Calculated properties

hybrid DFT (HSE06) gives ordered Al0.5Ga0.5F3 (#148) a volume of 11.7 Å³/atom.

DFT-PBEsol predicts that KAlSi (#194) (remark: without LO-TO splitting) has a top optical phonon of 447 cm-1.

vdW-DF-cx gives TiAl2 (#194) a volume of 15.8 Å³/atom. In the lab, TiAl2 (Cmmm) shows a volume of 16.09 Å³/atom (diffraction).

PET-MAD-S 1.6 (machine-learned potential) gives CdZn2SeTe2 (#156) an energy of formation of -0.63 eV/atom.

DFT-PBEsol gives wurtzite BeO (+1.2% strain applied along the [1-100] axis) a computed smallest direct gap of 7.427 eV. In the lab, unstrained BeO (P63mc) shows a band gap of 10.6 eV.

PET-OMat-S (machine-learned potential) gives TaNi2As2 (#164) (remark: without LO-TO splitting) a top optical phonon of 307 cm-1.

hybrid DFT (HSE06) predicts that Lu2BiSbO6 (#146) has a computed band gap of 4.43 eV.

Stillinger-Weber (force field) predicts that Cd2SeS (P3m1) (3 + 3 superlattice) has a volume of 26.2 Å³/atom.

r²SCAN+D3(BJ)-ATM+SOC predicts that K4AuI2Cl (#10) has an energy of formation of -1.53 eV/atom.

HSE12s predicts that PdPtIn2 (Fm-3m) has a lowest optical phonon at the zone centre (negative if imaginary) of 82.56 cm⁻¹.

DFT (r2SCAN) gives ordered Ga0.4Al0.6N (#139) a mean lattice thermal conductivity at 300 K of 24.78 W/(m K), a lattice thermal conductivity across the c axis at 300 K of 26.91 W/(m K) and a mean lattice thermal conductivity at 300 K with a single isotope of each element of 24.95 W/(m K).

hybrid DFT (HSE06) predicts that Cu2HgBrCl2I (#1) (+1.6% equibiaxial strain in (001)) has a volume of 28.9 Å³/atom.

DFT-PBEsol gives Sr2CoRuFe2Si4 (#21) (remark: without LO-TO splitting) a top optical phonon of 420 cm-1.

vdW-DF3-opt2 gives AlGeTe3 (P-31m) a volume of 29.8 Å³/atom.

DFT (r2SCAN) gives Heusler TiNi2In a volume of 14.0 Å³/atom.

hybrid DFT (HSE06) gives SiGe3 (R3m) (+1.5% biaxial strain in the (0001) plane) a computed band gap of 0.73 eV.

MACE-MPA-0 (machine-learned potential) gives PdIn2 (#140) (-1.6% equibiaxial strain in (100)) (remark: without LO-TO splitting) a top optical phonon of 188 cm-1.

PET-OMAD-S (machine-learned potential) gives Hg3STe2 (#44) a lowest optical phonon at the zone centre (negative if imaginary) of 15.29 cm⁻¹.

hybrid DFT (HSE06) predicts that BaCu2HfS4 (#23) has a computed band gap of 2.37 eV.

r²SCAN0 predicts that Tl2SrPb2Se4 (#12) has a computed smallest direct gap of 2.186 eV.

rVV10 predicts that MoN2F4 (#2) (+1.6% strain applied along the [100] axis) (remark: without LO-TO splitting) has a top optical phonon of 2320 cm-1.

hybrid DFT (HSE06) predicts that ZnIn2ZrN4 (I-4) (on the lattice of ZnSc2ZrN4) has a computed band gap of 2.54 eV.

DFT (r2SCAN) gives SrAs2 (P21/m) a lowest optical phonon at the zone centre (negative if imaginary) of 69.17 cm⁻¹.

DFT (LDA) predicts that MoPd2 (#71) has a volume of 14.2 Å³/atom.

rVV10 predicts that Ti3Te4S2 (P1) has a mean distance from S to its 3 nearest neighbours of 2.439 Å.

DFT-PBEsol predicts that wurtzite BeSe (+3% shear deformation between [1-100] and [11-20]) (remark: without LO-TO splitting) has a top optical phonon of 565 cm-1. In the lab, BeSe (F-43m) shows a highest zone-centre phonon of 501 cm⁻¹ (film, Raman scattering).

PET-OMat-S (machine-learned potential) predicts that NaRuF6 (#148) ((0001) in-plane biaxial strain of +1%, no out-of-plane cell relaxation) (remark: doubtful: it relaxed to a cell whose proportions differ from the given one's by over 8%) has a lowest optical phonon at the zone centre (negative if imaginary) of 44.24 cm⁻¹.

HISS predicts that Cu2SnS3 (#9) (6 GPa) has a computed smallest direct gap of 1.537 eV.

hybrid DFT (HSE06) predicts that Sn3Pb5 (P-43m) has a longitudinal speed of sound in a polycrystal of 2.743 km/s, a transverse speed of sound in a polycrystal of 1.501 km/s and an elastic Debye temperature of 146.6 K.

DFT-PBEsol predicts that Rb2SbF5 (#63) has a static permittivity of 8.1.

DD-RSH-CAM gives KNa2PO3S (Cm) a computed band gap of 7.47 eV.

HSE12 gives Ag3PdNi (#10) (16 GPa) a density of states within about 0.2 eV of the Fermi level of 0.216 states/eV per atom.